DFT results

AlB$_6$N$_4$P$_3$ [R3m] (+3% biaxial strain parallel to (0001)) was studied in r²SCAN, where its mean atomic volume equals 10 Å3/atom.
V$_2$PbO$_6$ [C222] was studied in MS2, where its calculated band gap equals 2.6 eV. When V2PbO6 (Pnma) is measured, the band gap is 2.6 eV.
Within PBEsol, WZr$_3$ [Pm-3n] is found to have a calculated band gap of 0.0 eV.
Within r²SCAN, InAg$_2$Ti [F-43m] is found to have an electronic DOS in a window of about ±0.2 eV centered on the Fermi energy of 0.613 states/eV per atom, an average Fermi velocity of 3.239 10⁵ m/s, a directionally averaged bare plasma frequency of 3.649 eV and a product of resistivity and electron mean free path, averaged over directions of 14.05 10⁻¹⁶ Ω m².
Within PBEsol, CsClF [I4/mmm] is found to have a mean atomic volume of 28 Å3/atom.
ZrSc$_2$Al [P4/mmm] was studied in r²SCAN+SOC, where its electronic DOS in a window of about ±0.2 eV centered on the Fermi energy equals 0.815 states/eV per atom and its average Fermi velocity equals 3.095 10⁵ m/s.
delafossite CuScO$_2$ [R-3m] (+0.5% biaxial strain parallel to (11-20)) was studied in PBEsol, where its mean atomic volume equals 13 Å3/atom. In the lab, unstrained CuScO2 (R-3m) shows a volume of 12.75 Å³/atom (diffraction).
CuHgCa$_2$P$_2$ [P-6m2] was studied in PBEsol, where its formation energy from the elements equals -0.6 eV/atom.
Within PBEsol, Pt$_5$Fe [Cmmm] is found to have a lowest optical phonon frequency at Γ (imaginary shown as negative) of 99.16 cm^-1.
Within HSE06, InTaSeCl$_4$ [C2] is found to have a calculated band gap of 2.3 eV.
Within BEEF-vdW, LaClBrI [R3m] is found to have a mean atomic volume of 38 Å3/atom.
TaLa$_2$NaS$_4$O$_2$ [P1] was studied in AM05, where its directional harmonic mean hole mass ⟨1/m$_h$*⟩⁻¹ equals 0.825 m0.
Within HSE06, NbGeAs [P4/nmm] is found to have an electronic DOS in a window of about ±0.2 eV centered on the Fermi energy of 0.202 states/eV per atom.
Mg6In2N [Fm-3m] was studied in LDA, where its lowest optical phonon frequency at Γ (imaginary shown as negative) equals 88.86 cm^-1.
BiNiHf [F-43m] (-3% biaxial strain parallel to (110)) was studied in HSE06, where its lowest optical phonon frequency at Γ (imaginary shown as negative) equals 131.7 cm^-1.
antifluorite Na2S [Fm-3m] was studied in PBEsol, where its Poisson's ratio (Hill) equals 0.243, its isotropic aggregate V$_P$ equals 5.360 km s⁻¹, its speed of sound (shear waves, polycrystal) equals 3.123 km s⁻¹ and its Debye temperature from elastic wave velocities equals 362.9 K.